1. monoclinic scandium niobate (ScNbO₄) (C2/c): HSE06 calculated band gap 4.92 eV; vs experimental value: ScNbO4 (monoclinic wolframite-type, P2/c): band gap 4.8 eV (powder, UV-vis diffuse reflectance)
2. rhombohedral antimony tritelluride, spin-unpolarized: r2SCAN formation energy -0.13 eV per atom; vs experimental value: Sb2Te3 (rhombohedral, R-3m): formation enthalpy -56.5 kJ/mol, or -0.117 eV/atom (298 K)